[r²SCAN] KO3Br (space group R3m), +2.4% biaxial strain in the (0001) plane: calculated smallest direct gap = 4.179 eV
[SCAN] OsSe2 (space group Pa-3) (remark: doubtful: the gap is so narrow that the bands may be crossed or inverted): calculated smallest direct gap = 0.395 eV
[HSE] TeZn, (001) biaxial strain, ε = +3%: calculated smallest direct gap = 1.994 eV; vs experiment: unstrained TeZn (F-43m): band gap 2.39 eV (2 K)
[HSE] MgO, (111) biaxial strain, ε = -1.2%: calculated smallest direct gap = 6.597 eV; vs experiment: unstrained MgO (Fm-3m): band gap 7.8 eV (direct)
[GGA-PBE] trigonal Al2As2GaP (space group P3m1, #156): calculated smallest direct gap = 1.394 eV
[HSE] rhombohedral BiTe2Tl (space group R-3m, #166): calculated smallest direct gap = 0.295 eV
[TPSS] rhombohedral BLuSe3 (space group R-3c, #167): calculated smallest direct gap = 2.038 eV
[GGA-PBEsol] rhombohedral N2SiZn (space group R-3m, #166), (0001) biaxial strain, ε = +1.6%: calculated smallest direct gap = 2.598 eV
[GGA-PBEsol] Cs2AgBiCl6 double perovskite (space group Fm-3m): calculated smallest direct gap = 2.666 eV
[r²SCAN] rhombohedral KLaS2 (space group R-3m, #166), (0001) biaxial strain, ε = +3%: calculated smallest direct gap = 3.323 eV
[GW (G₀W₀@PBE)] SeZn, at 1 gigapascals: calculated smallest direct gap = 2.462 eV; vs experiment: SeZn (F-43m) at ambient pressure: band gap 2.7 eV (bulk)
[WC] c-BP, (001) biaxial strain, ε = -3%: calculated smallest direct gap = 3.228 eV; vs experiment: BP (F-43m): smallest direct gap 4.25 eV (film, photo- and electroreflectance)
[GW (G₀W₀@LDA)] BeTe (space group F-43m), at 6 GPa: calculated smallest direct gap = 4.575 eV; vs experiment: BeTe (zinc blende, F-43m) at ambient pressure: smallest direct gap 4.1 eV (300 K, optical reflection)
[HSE] 1T-S2Sn, at 0.5 gigapascals: calculated smallest direct gap = 2.632 eV; vs experiment: S2Sn (CdI2 type (C6), P-3m1) at ambient pressure: smallest direct gap 2.88 eV (direct transition, optical absorption)
[r²SCAN] spinel CdAl2S4 (space group Fd-3m): calculated smallest direct gap = 3.022 eV; vs experiment: CdAl2S4 (tetragonal, I-4): band gap 4.2 eV (approximate)
[revPBE+D3] 3C-SiC (space group F-43m), +3% biaxial strain in the (110) plane, other dimensions held: calculated smallest direct gap = 4.209 eV; vs experiment: unstrained SiC (3C, F-43m): smallest direct gap 6.0 eV (298 K)
[PBEsol0] InSb, at 2 gigapascals: calculated smallest direct gap = 1.022 eV; vs experiment: InSb (zincblende, F-43m) at ambient pressure: band gap 0.18 eV (298 K)
[DFT-LDA] rock-salt SrS (space group Fm-3m), at 2 GPa: calculated smallest direct gap = 2.601 eV; vs experiment: SrS (NaCl type, Fm-3m) at ambient pressure: smallest direct gap 4.83 eV (single crystal, 2 K, direct gap at X point)
[HSE06@PBE] cubic F2Sr (space group Fm-3m, #225), (001) biaxial strain, ε = -1.2%: calculated smallest direct gap = 9.229 eV
[HSE06@PBE] rutile O2Sn: calculated smallest direct gap = 2.749 eV; vs experiment: band gap 3.5 eV (n-type electrode)
[GW (G₀W₀@PBE)] cubic AsB: calculated smallest direct gap = 4.087 eV; vs experiment: smallest direct gap 4.12 eV (zinc blende, 300 K, spectroscopic ellipsometry)
[HSE] trigonal Al3NP2 (space group P3m1, #156), +1.6% (11-20) biaxial strain, out-of-plane dimension fixed: calculated smallest direct gap = 0.727 eV
[B3LYP] delafossite AlCuO2 (space group R-3m, #166), (0001) biaxial strain, ε = -3%: calculated smallest direct gap = 4.364 eV
[GGA-PBEsol] Si: calculated smallest direct gap = 2.521 eV; vs experiment: smallest direct gap 3.4 eV (298 K, at Γ)
[HSE06@PBE] trigonal BeSeTeZn (space group P3m1, #156), (0001) biaxial strain, ε = -1.5%: calculated smallest direct gap = 2.269 eV
[GGA-PBE] trigonal BeS2Zn (space group P3m1, #156), (0001) biaxial strain, ε = -3%: calculated smallest direct gap = 2.906 eV
[GW (G₀W₀@PBE)] rock-salt ILi, (001) biaxial strain, ε = -1.5%: calculated smallest direct gap = 6.136 eV; vs experiment: unstrained ILi (rock salt, Fm-3m): band gap 6.1 eV (mostly low-temperature values)
[HSE] AsGa, (001) biaxial strain, ε = -1%: calculated smallest direct gap = 1.462 eV; vs experiment: unstrained AsGa (sphalerite, F-43m): band gap 1.43 eV (at Γ)
[DFT-LDA] tetragonal CLi2N2 (space group I4/mmm, #139), +5.4% [100]/[001] shear strain: calculated smallest direct gap = 3.452 eV
[GW (G₀W₀@PBEsol)] zinc-blende AlAs (space group F-43m): calculated smallest direct gap = 2.902 eV; vs experiment: smallest direct gap 3.13 eV (Γ point)
[HSE] trigonal AlN2Sc (space group P3m1, #156), (0001) biaxial strain, ε = +1.2%: calculated smallest direct gap = 4.414 eV
[GW (G₀W₀@PBE)] cubic diamond (C), (001) biaxial strain, ε = -1%: calculated smallest direct gap = 7.308 eV; vs experiment: unstrained C (diamond, Fd-3m): smallest direct gap 7.35 eV